Computed values

compound  space group  method  result  measured
RbTiO(PO4)  Pna21  PBEsol  theoretical band gap 3.19 eV  optical gap = 3.44 eV (along a, polarized transmission)
δ-TaN  Fm-3m  PET-MAD (a learned potential that was trained on r2SCAN), at its own relaxed structure and not DFT's  volume 10.6 Å³ per atom  TaN (P6/mmm): volume = 11.31 Å³/atom (diffraction)